formula & symmetry & case & functional & remark & volume [Å³ per atom] & lab value \\
\hline
CrNbMo$_2$W$_2$C$_6$ & Cm, monoclinic & - & PET-OMAD-S (machine-learned potential) & - & 10.1 & - \\
Ba2Ni4Sn3Bi & P-4m2 & - & DFT (LDA) & - & 21.3 & - \\
NbPbSrNaO$_6$ & F$\bar{4}$3m, cubic & - & TPSS & - & 14.3 & - \\
Ta2Mo2CN3 & P3m1 & -1% uniaxial strain along [0001] & DFT-r2SCAN & - & 10.5 & - \\
Mn$_3$Zr$_2$Sb$_4$ & P2/m, monoclinic & - & DFT-PBE & - & 21.4 & - \\
NaNCO & R3m & at 12 GPa & DFT (LDA) & - & 10.4 & NaNCO (R3m) at ambient pressure: volume 13.93 Å³/atom (diffraction) \\
SiO$_2$ & P2$_1$/c, monoclinic & (001) biaxial strain, ε = -2% & DFT-r2SCAN & doubtful & 15.4 & unstrained SiO2 (P3121): volume 12.56 Å³/atom (diffraction) \\
GaIrRuCr & R3m, rhombohedral & uniaxial strain ε = -2% along [1$\bar{1}$00] & DFT-PBEsol & - & 13.1 & - \\
pyrite-type PtN$_2$ & - & (001) biaxial strain, ε = -0.8% & PET-MAD-S 1.6 (machine-learned potential) & - & 9.2 & - \\
Zn$_4$HgMgTe$_6$ & P3m1, trigonal & - & PET-OMat-S+D3(BJ) (machine-learned potential) & - & 30.1 & - \\
Ni$_3$Pt$_4$Pd & I4/mmm, tetragonal & (110) biaxial strain, ε = +0.5% & EAM (force field) & - & 13.3 & - \\
SnNi$_6$Sr$_2$ & C2/m, monoclinic & uniaxial strain ε = -1% along [100] & HSE03 & - & 16.8 & - \\